DFT results

| crystal | symmetry | expt. | functional | volume [Å³ per atom] |
|---|---|---|---|---|
| Li3Ti3W5Os5Ir3Si8 | Amm2 | - | r2SCAN meta-GGA | 15 |
| ScC | Pnma, no. 62 | - | r2SCAN meta-GGA | 12 |
| La2GdHfO5N | Cmc21, no. 36 | - | r2SCAN meta-GGA | 16 |
| Y3SiN4F | I4/mcm | - | r2SCAN meta-GGA | 12 |
| LaBiOS2 | P21/m, no. 11 | - | r2SCAN meta-GGA | 23 |
| Ti5As4 | P63/mcm, no. 193 | - | r2SCAN meta-GGA | 16 |
| CuAu3 | Pm-3m, no. 221 | volume 15.58 Å³/atom (diffraction) | r2SCAN meta-GGA | 16 |
| Ba2O | P4/nmm, no. 129 | - | r2SCAN+rVV10 | 41 |
| Ta7V3O20 | Cmmm, no. 65 | - | r2SCAN meta-GGA | 12 |
| Bi3GaMo2O12 | P-4 | - | r2SCAN meta-GGA | 14 |
| SrLa6ThZr6N14 | R-3, no. 148 | - | r2SCAN meta-GGA | 15 |
| BiMg6RhSn10O30 | Cm, no. 8 | - | HSE06 hybrid DFT | 13 |